DFT results

When the zinc tin carbide Zn₂Sn₂C₃ [R3m] is calculated with DFT-PBEsol, the enthalpy of formation is 0.9 eV atom⁻¹.
We ran rev-vdW-DF2 on ordered WSe₀.₂₅Te₁.₇₅ [P3m1] (ε_biax = +2% in the (0001) plane) (remark: doubtful) and found that its energy difference ΔE with respect to the unstrained lattice is 9.460 meV per atom.
We ran PBE+D3(BJ) on WMoTe4 [Pm] (+3% biaxial strain in the (001) plane, other dimensions held) and found that its mean distance to the closest neighbouring atom is 2.746 Å, its d_min(Te–first shell) is 2.697 Å and its maximum first-shell bond length around tellurium is 2.875 Å.
We ran r2SCAN+rVV10 on Mg4Ga2O7 [P63/mmc] (at 16 GPa) and found that its electron effective mass m* is 0.36 m0.
We ran DFT-HSE06 on CdCl2-type NiCl₂ (ε_biax = -2% in the (0001) plane) and found that its highest spin moment of any atom is 1.624 Bohr magnetons. Experiment gives unstrained NiCl2 (R-3m) an ordered moment of 2.11 μB (for Ni).
When K₂Sb₂Al₂O₇ [P3̄m1] ([11̄00]–[0001] shear strain: +1.2%) is calculated with DFT-PBEsol, the mean distance to the closest neighbouring atom is 1.958 Å, the d_min(K–first shell) is 2.868 Å and the maximum first-shell bond length around potassium is 2.993 Å.
When the lanthanum germanide LaGe₃ [Pm3̄m] is calculated with DFT (LDA), the lowest zone-centre optic mode frequency (negative when imaginary) is -52.14 1/cm.
We ran DFT-PBEsol on the lithium tantalum niobium oxide Li₂TaNbO₆ [C2/m] (uniaxially strained by +2.4% along [100]) and found that its calculated minimum direct energy gap is 3.720 eV.
We ran PET-OMat-S (machine-learned potential) on cubic perovskite CaRuO₃ and found that its bulk modulus B_0 is 163 GPa.
We ran rVV10 on InB₅N₅P [P3m1] and found that its enthalpy of formation is -0.2 eV atom⁻¹.
We ran r2SCAN+rVV10 on the strontium magnesium telluride SrMgTe₂ [P4/mmm] and found that its electron effective mass m* is 0.22 m0.
When the hafnium telluride HfTe₅ [Cmcm] (ε_biax = +2% in the (010) plane) is calculated with PBE+D3(BJ), the maximum first-shell bond length around tellurium is 3.563 Å and the ε_⊥ (normal to the (010) plane) is -0.584 %.